First-principles data

crystal; symmetry; method; atomic volume [Å^3/atom]; experiment
Co2B; I4/mcm; GGA-PBE; 8.7; volume 8.85 Å³/atom (diffraction)
diiron arsenide; P4/nmm; DFT-LDA; 11.7; volume 13.10 Å³/atom (diffraction)